Computed values

tetragonal hafnium zirconate (HfZrO₄) (space group P-4m2, no. 115)
functional: SevenNet-0 (machine-learned potential)
mean atomic volume: 11.5 Å³/atom

HoB2 (space group P6/mmm), +2% biaxial strain in the (0001) plane
functional: DFT-LDA
calculated electronic band gap: 0.00 eV

rhombohedral NBT (NaBiTi₂O₆) (space group R3, no. 146), external pressure of 4 GPa
functional: DFT (PBE)
calculated electronic band gap: 2.55 eV
observed: Bi0.5Na0.5TiO3 (rhombohedral perovskite, R3c) at ambient pressure: band gap = 3.3 eV

rhombohedral Ge₂SSe (space group R3m, no. 160)
functional: MACE-MPA-0 (machine-learned potential)
remark: without LO-TO splitting
highest Γ-point phonon frequency: 234 1/cm

In2SeS (space group Pm), +1.2% biaxial strain in the (001) plane
functional: PBE+D3(BJ)
mean atomic volume: 28.2 Å³/atom

hexagonal CdZnSe₂ (cadmium zinc selenide) (space group P6₃mc, no. 186)
functional: LDA+U
hole effective mass mh* harmonically averaged over directions: 0.160 m_0

monoclinic Pd₂Ni₂GeSi₃ (space group Pm, no. 6)
functional: PET-OMat-S (machine-learned potential)
mean atomic volume: 14.0 Å³/atom

tetragonal TiNbO₄ (titanium niobium oxide) (space group I-4m2, no. 119)
functional: SevenNet-0 (machine-learned potential)
formation energy: -2.76 eV/atom

tetragonal SrCaSn₂O₆ (strontium calcium tin oxide) (space group P4/mmm, no. 123)
functional: DFT (PBE)
CBM effective mass: 0.19 m_0

trigonal SnSiC₂ (space group P3m1, no. 156)
functional: DFT (PBEsol)
remark: doubtful: it includes the strain energy of another functional's geometry
formation energy: 0.46 eV/atom

monoclinic SnGeS₂ (space group Pm, no. 6)
functional: DFT-LDA
lowest optical phonon frequency at Γ (imaginary shown as negative): 38.15 1/cm

trigonal Mg₄GeSiO₈ (space group P3m1, no. 156)
functional: r2SCAN meta-GGA
mean atomic volume: 10.7 Å³/atom

La2MoSbSe2 (space group P-4m2), at 2 GPa
functional: DFT (PBE)
a-axis lattice constant: 4.035 Å
cell parameter along the c axis: 9.533 Å
ρ: 6.992 g/cm³
mean nearest-neighbour distance: 2.934 Å
minimum first-shell coordination distance d_min of Sb: 2.853 Å
largest Sb–ligand distance in the first coordination shell: 2.853 Å

tetragonal WTeO₆ (space group P4mm, no. 99)
functional: PET-OMAD-S (machine-learned potential)
mean atomic volume: 14.3 Å³/atom

ScYO3 (space group R3c), -1.5% uniaxial strain along [0001]
functional: mBJ
remark: doubtful
CBM effective mass: 2.92 m_0

orthorhombic NbOS (space group Pmn2₁, no. 31)
functional: DFT (PBEsol)
ρ: 5.066 g/cm³
mean nearest-neighbour distance: 2.081 Å
a-axis lattice constant: 3.091 Å
unit-cell parameter b: 5.644 Å
cell parameter along the c axis: 5.296 Å
mean bond length between the Nb site and its 6 nearest neighbours: 2.263 Å